Mg2MnNi intermetallic (space group P63cm) by GGA-PBE → E_f 0.04 eV atom⁻¹
copper indium gallium oxide (Cu2InGaO4) (space group Pmma) by SevenNet-0+D3(BJ) (machine-learned potential) → K_0 143 GPa
Pd3Au3Sn2 (space group Pmm2), -2.4% biaxial strain in the (001) plane, other dimensions held by LDA → calculated E_gap 0.00 eV
PtAg intermetallic (space group P-6m2), +2.25% uniaxial strain along [0001] by EAM (force field) → volume 15.7 Å3/atom
cesium lanthanum tantalum oxide (Cs2LaTa2O8) (space group P4/mmm), +1.6% uniaxial strain along [100] by r²SCAN → calculated E_gap 0.00 eV
NaCl-type RbBr by GGA-PBE → volume 43.3 Å3/atom [observed: volume = 40.65 Å³/atom (diffraction)]
InGa2ScN4 (space group P3m1), -1% uniaxial strain along [0001] by GGA-PBEsol → average transverse strain 0.281 %
Fe6PtNi (space group P4/mmm) by PET-OMat-S (machine-learned potential) (remark: doubtful: it relaxed to a cell whose proportions differ from the given one's by over 8%) → E_f -0.02 eV atom⁻¹
Cu3Au-type Au3Pd by LDA → volume 15.9 Å3/atom
Au4Ag5Sn3 intermetallic (space group P3m1) by LDA → DOS within ~0.4 eV of E_F 0.230 states/eV per atom
Bi4Sb2S9, nanosheet by GGA-PBEsol → calculated minimum direct band gap 0.803 eV
PbGe2SiSe5 (space group Cm) by GLLB-SC → calculated minimum direct band gap 1.055 eV